Q: What does GGA-PBE give for ordered TaAs₀.₂₅P₀.₇₅ (#5)?
A: The volume is 16.3 Å³ per atom.

Q: What does GGA-PBE give for ordered Cs₀.₅Li₀.₅Br₀.₂₅Cl₀.₇₅ (#115)?
A: The volume is 30.8 Å³ per atom.

Q: What does EAM (force field) give for TiW₄ (#166)?
A: The volume is 16.3 Å³ per atom.

Task: estimate the PET-OMAD-S (machine-learned potential) result for chalcopyrite CdSnAs₂.
Answer: volume 28.0 Å³ per atom

Task: estimate the GGA-PBEsol result for hexagonal LaCl3 (P63/m).
Answer: volume 25.7 Å³ per atom

Q: What does MACE-MPA-0 (machine-learned potential) give for Re₃MoO₁₂ (#123)?
A: The volume is 13.8 Å³ per atom.

Q: What does PET-MAD-S 1.6 (machine-learned potential) give for SnPb₃Ge₄ (#38)?
A: The volume is 31.4 Å³ per atom.

Q: What does GGA-PBE give for Na₆MnCl₈ (#225)?
A: The volume is 24.3 Å³ per atom.
Experimentally, it has a volume of 23.59 Å³/atom (diffraction).

Task: estimate the MACE-MPA-0 (machine-learned potential) result for ordered MgSn₀.₅Si₀.₅N₂ (#82).
Answer: volume 12.6 Å³ per atom

Task: estimate the GGA-PBEsol result for HfTiGe2O8 (Pm).
Answer: volume 17.1 Å³ per atom

Q: What does MACE-MPA-0 (machine-learned potential) give for Na2TaNbO6 (R3)?
A: The volume is 12.4 Å³ per atom.

Q: What does GGA-PBEsol give for ordered Cd₀.₅Hg₀.₅Te₀.₅Se₀.₅ (#160)?
A: The volume is 31.5 Å³ per atom.

Q: What does MACE-MPA-0 (machine-learned potential) give for CoPd₂Ni₅Si₈ (#6)?
A: The volume is 12.7 Å³ per atom.

Q: What does GGA-PBEsol give for orthorhombic tridymite (SiO₂) (#20)?
A: The volume is 15.4 Å³ per atom.
Experiment gives it a volume of 15.08 Å³/atom (diffraction).

Task: estimate the PET-MAD-S 1.6 (machine-learned potential) result for rock-salt AgCl (Fm-3m).
Answer: volume 21.5 Å³ per atom
Experiment gives it a volume of 21.33 Å³/atom (diffraction).

Task: estimate the PET-MAD-S 1.6+D3(BJ) (machine-learned potential) result for ordered Al₀.₇₅Ga₀.₂₅Sb (#215).
Answer: volume 28.9 Å³ per atom

Q: What does GGA-PBEsol give for ordered In₀.₂Ga₀.₄Al₀.₄Sb (#160)?
A: The volume is 30.0 Å³ per atom.

Task: estimate the DFT-LDA result for ordered Sn₀.₁₂₅Si₀.₃₇₅Ge₀.₅ (#42).
Answer: volume 22.1 Å³ per atom

Q: What does r2SCAN+D3(BJ)-ATM give for NbSnS4 (P2/m)?
A: The volume is 22.0 Å³ per atom.

Q: What does MACE-MPA-0 (machine-learned potential) give for NaBiSO (#109)?
A: The volume is 19.5 Å³ per atom.

Q: What does GGA-PBE give for ZnNiCr₄Se₈ (#216) (remark: doubtful)?
A: The volume is 20.4 Å³ per atom.

Task: estimate the PET-MAD-S 1.6 (machine-learned potential) result for TiPdSi₂ (#11).
Answer: volume 14.9 Å³ per atom

Q: What does PET-MAD-S 1.6 (machine-learned potential) give for YAl5N6 (C2/m)?
A: The volume is 9.3 Å³ per atom.

Q: What does PET-OMat-S (machine-learned potential) give for InAl₂As₃ (#119)?
A: The volume is 25.4 Å³ per atom.